Within B3LYP, MgPb2Te4Zn (Pmm2) (in the unit cell of MgCd2ZnTe4) (remark: doubtful: the cells may differ in a second way, such as a distortion that only some of them made, so their differences needn't come from the stated change) is found to have a calculated band gap of 0.94 eV. WCo (Pmma) was studied in PBEsol+DMFT, where its calculated band gap equals 0.00 eV. Within HSE06+D3, In3SSe2 (P3m1) (at 6 gigapascals) is found to have a calculated band gap of 1.53 eV. Within DFT-HSE06, Al3Cu2 (P-3m1) ((10-10) biaxial strain, ε∥ = +1.6%, ε⊥ = 0) is found to have a calculated band gap of 0.00 eV. CdPb3Se8Zn4 (P3m1) (in the unit cell of CdHg3Zn4Se8) was studied in DFT-HSE06, where its calculated band gap equals 1.15 eV. Within DFT-r2SCAN, Ge2Mn2U (I4/mmm) (+2.4% isotropic strain within the (001) plane) is found to have a calculated band gap of 0.00 eV. As measured, unstrained Ge2Mn2U (I4/mmm) has a band gap of 0 eV (a metal, no gap). Within DFT-HSE06, ZrCrSi4C6 (Pmm2) is found to have a calculated band gap of 0.00 eV. Within mBEEF, NbRh12V3 (Im-3m) is found to have a calculated band gap of 0.00 eV.